Calculated properties

- NbRh<sub>2</sub> [Fd-3m]: HSE06 calculated band gap 0.00 eV
- PtCuPTe<sub>2</sub> [Cmc2<sub>1</sub>], +2% biaxial strain in the (100) plane: HSE06 calculated band gap 0.00 eV
- CoNiCu<sub>3</sub> [Imm2], +5.4% shear strain between [001] and [010]: PBEsol+DMFT calculated band gap 0.00 eV
- Sn<sub>3</sub>Ge<sub>2</sub>Si<sub>7</sub> [P3m1]: HSE06 calculated band gap 0.74 eV
- Zr<sub>2</sub>Mn<sub>3</sub>Ga [R-3m], at 5 GPa: LDA calculated band gap 0.00 eV
- CaNb<sub>2</sub>O<sub>6</sub> (calcium metaniobate) [P4/mmm]: MN15 calculated band gap 4.61 eV
- Fe<sub>5</sub>CoPd<sub>2</sub>Ni<sub>2</sub> [P4/mmm], -2% biaxial strain in the (001) plane: PBEsol+DMFT calculated band gap 0.00 eV
- TaIrGe [P-42m]: r²SCAN calculated band gap 0.00 eV; vs measured: TaIrGe (cubic half-Heusler (LiAlSi-type), F-43m): band gap 1.64 eV (ceramic, 300 K, UV-vis diffuse reflectance)
- Ba<sub>2</sub>SnZr<sub>3</sub>O<sub>9</sub> [P4/mmm], on the lattice of Pb2SnZr3O9: PBEsol calculated band gap 3.16 eV
- Mo2Ta2S5Te3 [P3m1]: rSCAN calculated band gap 0.00 eV
- Lu2CCl2 [P-3m1], on the lattice of Sc2CCl2: mBEEF calculated band gap 0.94 eV
- Ca<sub>3</sub>CoNb<sub>2</sub>O<sub>9</sub> [P-3m1]: PBEsol calculated band gap 0.00 eV
- CClN [Pmmn]: r²SCAN-L calculated band gap 5.77 eV
- Y<sub>4</sub>SnN<sub>5</sub> [I4/m]: HSE06 calculated band gap 0.00 eV
- RbYbSe<sub>2</sub> [R-3m], -1% biaxial strain in the (0001) plane: PBEsol (remark: doubtful: two programs disagree under PBEsol) calculated band gap 0.00 eV
- Ag<sub>4</sub>CuAuV<sub>2</sub>Te<sub>8</sub> [I-4m2]: MS-B86bl calculated band gap 0.70 eV
- UFe2In [Fm-3m]: r²SCAN+SOC (remark: doubtful) calculated band gap 0.00 eV
- CrCo<sub>3</sub>S<sub>4</sub> [P-43m], +2% biaxial strain in the (001) plane, other dimensions held: PBEsol calculated band gap 0.00 eV
- LiNbIrAl [P-42m]: HISS (remark: doubtful) calculated band gap 0.28 eV
- Y2ScInN4 [Pmmm]: LAK calculated band gap 1.38 eV
- YV2Ru3 [P4/mmm], at 3 GPa: r²SCAN-L calculated band gap 0.00 eV
- VS<sub>2</sub> (vanadium(IV) sulfide) [P-6m2], on the lattice of MoS2: r²SCAN+D3(BJ) calculated band gap 0.00 eV
- ZrScRu<sub>7</sub> [Cm], on the lattice of ZrScFe7: r²SCAN calculated band gap 0.00 eV
- Al<sub>2</sub>Ga<sub>3</sub>N<sub>3</sub>As<sub>2</sub> [C2], -1.5% biaxial strain in the (001) plane: PBEsol calculated band gap 0.95 eV